RaBiCuS3 (Cmcm) | DFT (r2SCAN) | cell volume per atom: 25 Å³ per atom
Cs3NaS (Pm-3m) | DFT-PBE | cell volume per atom: 65 Å³ per atom
V₂BeP (Pmn2₁) | DFT (r2SCAN) | cell volume per atom: 11 Å³ per atom
CsAs (P2₁/c) | r2SCAN+rVV10 | cell volume per atom: 37 Å³ per atom; vs experiment: CsAs (P-62m): volume = 37.44 Å³/atom (diffraction)
NiIr₅P (P4/mmm) | DFT (r2SCAN) | cell volume per atom: 14 Å³ per atom
Pr₂CuSb₄ (P4̄m2) | r2SCAN+rVV10 | cell volume per atom: 27 Å³ per atom
KVMoO₆ (Cm) | DFT (r2SCAN) | cell volume per atom: 15 Å³ per atom
EuYbAg2Sb2 (P3m1) | DFT (r2SCAN) | cell volume per atom: 26 Å³ per atom
Ga6P7H3 (P1) | DFT (r2SCAN) | cell volume per atom: 18 Å³ per atom
MgMn₂Cr₂Se₆ (R3̄) | DFT (r2SCAN) | cell volume per atom: 20 Å³ per atom
Co₄NiRh (P2₁/m) | DFT (r2SCAN) | cell volume per atom: 11 Å³ per atom
V₄HO₅ (C2) | hybrid DFT (HSE06) | cell volume per atom: 10 Å³ per atom
Li₂ZnO₂ (P2₁/m) | DFT (r2SCAN) | cell volume per atom: 11 Å³ per atom
BaGdLuO₄ (Cmcm) | DFT (r2SCAN) | cell volume per atom: 16 Å³ per atom
ThAuGe (P63/mmc) | DFT (r2SCAN) | cell volume per atom: 23 Å³ per atom
Cu₃MoCl₆ (R3̄) | r2SCAN+rVV10 | cell volume per atom: 24 Å³ per atom
LiLuTe₂ (P6₃mc) | r2SCAN+rVV10 | cell volume per atom: 27 Å³ per atom
ZnMn2FeO4 (Cmmm) | r2SCAN+U | cell volume per atom: 11 Å³ per atom
Fe2OBr4 (C2/m) | r2SCAN+U+rVV10 | cell volume per atom: 25 Å³ per atom
Cs₁₂S₅F₂ (Cmmm) | DFT-PBE | cell volume per atom: 43 Å³ per atom
LiCa₂Zn (Pmma) | DFT (r2SCAN) | cell volume per atom: 29 Å³ per atom
parkerite (Ni₃Bi₂S₂) | r2SCAN+rVV10 | cell volume per atom: 18 Å³ per atom; vs experiment: volume = 18.28 Å³/atom (diffraction)
TaNiGe (Pnma) | DFT (r2SCAN) | cell volume per atom: 14 Å³ per atom
Bi₂O₃ (bismuth sesquioxide) (R3̄c) | r2SCAN+rVV10 | cell volume per atom: 16 Å³ per atom; vs experiment: Bi2O3 (P-421c): volume = 16.91 Å³/atom (diffraction)